DFT results

formula  symmetry  functional  result  experiment
BaAl2O4  P2_12_12_1, no. 19  DFT (r2SCAN)  volume 14.9 Å3/atom  BaAl2O4 (P6322): volume = 14.88 Å³/atom (diffraction)
VBO4  P21/c  DFT (r2SCAN)  shear modulus 18 GPa; E-modulus 28 GPa  -